{"compound": "Cu3GeTe4", "space_group": "I-42m", "method": "DFT-PBEsol", "volume [Å³/atom]": 26}
{"compound": "Lu2NBi", "space_group": "P4/nmm", "method": "HISS", "volume [Å³/atom]": 22}
{"compound": "Ni2Zn intermetallic", "space_group": "Immm", "method": "DFT-r2SCAN", "volume [Å³/atom]": 11}
{"compound": "SrPtCuGa2", "space_group": "P4/nmm", "system": "+1.5% biaxial strain in the (001) plane", "method": "DFT-HSE06", "volume [Å³/atom]": 20}
{"compound": "TaTiNbMo3 intermetallic", "space_group": "P2_1/m", "method": "DFT-r2SCAN", "volume [Å³/atom]": 17}
{"compound": "scheelite WSrO4", "system": "uniaxial strain ε = -1.5% along [110]", "method": "optB88-vdW", "volume [Å³/atom]": 15}
{"compound": "Nb3CrAl2Ge2 (niobium chromium aluminum germanide)", "space_group": "P3m1", "method": "PET-OMat-S (machine-learned potential)", "remark": "not the ground state", "volume [Å³/atom]": 17}
{"compound": "CsRbBi3 intermetallic", "space_group": "Fmmm", "method": "DFT-r2SCAN", "volume [Å³/atom]": 48}
{"compound": "SrAuO2 (strontium gold oxide)", "space_group": "C2/m", "system": "uniaxial strain ε = -1.5% along [010]", "method": "WC", "volume [Å³/atom]": 15}
{"compound": "PtPdLa2Ge2N2", "space_group": "P-4m2", "system": "uniaxial strain ε = -1.6% along [110]", "method": "DFT-r2SCAN", "volume [Å³/atom]": 18}
{"compound": "Cd2SnS3 (cadmium tin sulfide)", "space_group": "P-3m1", "method": "DFT (LDA)", "volume [Å³/atom]": 20}
{"compound": "Co2Pt4AuCu intermetallic", "space_group": "P4mm", "method": "EAM (force field)", "volume [Å³/atom]": 14}
{"compound": "Co2Ag2GaSb", "space_group": "P-6m2", "method": "MACE-MPA-0 (machine-learned potential)", "volume [Å³/atom]": 16}
{"compound": "LaPd5 intermetallic", "space_group": "F-43m", "method": "SevenNet-0 (machine-learned potential)", "volume [Å³/atom]": 18, "lab value": "LaPd5 (P6/mmm): volume 17.97 Å³/atom (diffraction)"}
{"compound": "BaSeP2O8", "space_group": "C2/m", "system": "-3% biaxial strain in the (001) plane", "method": "MACE-MPA-0 (machine-learned potential)", "volume [Å³/atom]": 14}
{"compound": "LaO2 (lanthanum oxide)", "space_group": "Fm-3m", "method": "DFT (LDA)", "volume [Å³/atom]": 15}
{"compound": "Ca2HgO3", "space_group": "P-3m1", "method": "DFT-r2SCAN", "volume [Å³/atom]": 14}
{"compound": "La6In2C (lanthanum indium carbide)", "space_group": "Fm-3m", "system": "under 6 GPa", "method": "DFT-r2SCAN", "volume [Å³/atom]": 27}
{"compound": "full-Heusler SnCo2Zr", "method": "DFT-PBEsol", "volume [Å³/atom]": 15, "lab value": "volume 15.13 Å³/atom (diffraction)"}
{"compound": "Ti2Nb2C3 (titanium niobium carbide)", "space_group": "R-3m", "method": "DFT-r2SCAN", "volume [Å³/atom]": 12}
{"compound": "GaBPAs", "space_group": "Pmm2", "method": "SCAN", "volume [Å³/atom]": 17}
{"compound": "C6H4F4Br2P2", "space_group": "P-1", "method": "r2SCAN+D3(BJ)-ATM", "volume [Å³/atom]": 16}
{"compound": "Zn3Hg3SSe5", "space_group": "P3m1", "method": "MACE-MPA-0 (machine-learned potential)", "volume [Å³/atom]": 27}
{"compound": "BeHg4Se5 (beryllium mercury selenide)", "space_group": "I-4", "method": "DFT-PBEsol", "volume [Å³/atom]": 26}
{"compound": "Fe7InN2 (iron indium nitride)", "space_group": "Fm-3m", "method": "PET-OMat-S (machine-learned potential)", "volume [Å³/atom]": 11}
{"compound": "Ba2PbMoO6", "space_group": "C2/m", "method": "DFT-HSE06", "volume [Å³/atom]": 16}
{"compound": "α-Ta2C", "space_group": "P-3m1", "system": "-4.5% biaxial strain in the (10-10) plane", "method": "DFT-PBEsol", "volume [Å³/atom]": 13, "lab value": "unstrained Ta2C (P-3m1): volume 13.77 Å³/atom (293 K, diffraction)"}
{"compound": "HfAuZn4 intermetallic", "space_group": "P6/mmm", "system": "uniaxial strain ε = -1.6% along [0001]", "method": "MACE-MPA-0 (machine-learned potential)", "volume [Å³/atom]": 16}
{"compound": "Cd2B2SiO7", "space_group": "P-42_1m", "method": "DFT-PBEsol", "volume [Å³/atom]": 10}
{"compound": "HgTe (mercury telluride)", "space_group": "P-3m1", "method": "r2SCAN+D3(BJ)", "volume [Å³/atom]": 34, "lab value": "HgTe (F-43m): volume 33.85 Å³/atom (diffraction)"}
{"compound": "CO2", "space_group": "P6_222", "method": "rev-vdW-DF2", "volume [Å³/atom]": 8, "lab value": "CO2 (Pa-3): volume 14.82 Å³/atom (150 K, diffraction)"}
{"compound": "SnRh4Y2Mg2Si3", "space_group": "C2/m", "method": "DFT-r2SCAN", "volume [Å³/atom]": 18}